Q: What does r2SCAN, of the electrons alone, at long wavelengths give for Hf₁₅O₃₂Si [No. 1]?
A: The birefringence Δn is 0.070 and the refractive index is 2.112.

Q: What does r²SCAN give for Sr3Sn5O12 [Ia-3d]?
A: The cell volume per atom is 15.1 Å³ per atom.

Q: What does HSE06+D3 give for bromine(V) fluoride (BrF₅) [No. 36]?
A: The cell volume per atom is 16.0 Å³ per atom.

Task: estimate the r²SCAN result for lead bismuth niobate (PbBi₂Nb₂O₉) [No. 36].
Answer: E_f -2.16 eV/atom

Q: What does r²SCAN give for C₃Nb₂Ta [No. 12]?
A: The E_f is -0.66 eV/atom.

Task: estimate the strained cells' stresses (r2SCAN) result for GeMg₂P₄Sn [No. 82].
Answer: AMSET input longitudinal modulus 111 GPa

Q: What does r2SCAN, at 300 K with vibrations give for C₄MoTa₄ [No. 156]?
A: The mean atomic volume at T = 300 K (r²SCAN, lattice vibrations included) is 11.90 Å³ per atom.

Task: estimate the a fit to the RPA's screening (on r2SCAN's bands) result for AlGeSe₃ [No. 162].
Answer: inverse screening length 1.21 Å⁻¹

Q: What does HSE06 give for GeNbO₄ [No. 141]?
A: The calculated minimum direct band gap is 2.21 eV.

Q: What does HSE06 give for monocalcium silicate (CaSiO₃) [No. 88]?
A: The E_f is -3.03 eV/atom.
In experiments on CaSiO3 (pseudo-wollastonite), the formation enthalpy is -377.4 kcal/mol.

Q: What does evGW0 give for orthorhombic zinc monoarsenide?
A: The calculated band gap Eg is 0.93 eV.
Measurements on it find a band gap of 0.9 eV (diffuse reflectance).

Task: estimate the r²SCAN result for TiAl3C3 [P63/mmc].
Answer: ρλ product 19.3 10⁻¹⁶ Ω m², ρ0λ along the optimal transport axis 13.0 10⁻¹⁶ Ω m², (ρλ)_max (worst axis) 541.8 10⁻¹⁶ Ω m² and current spin polarisation (positive for majority spin) 0.00 %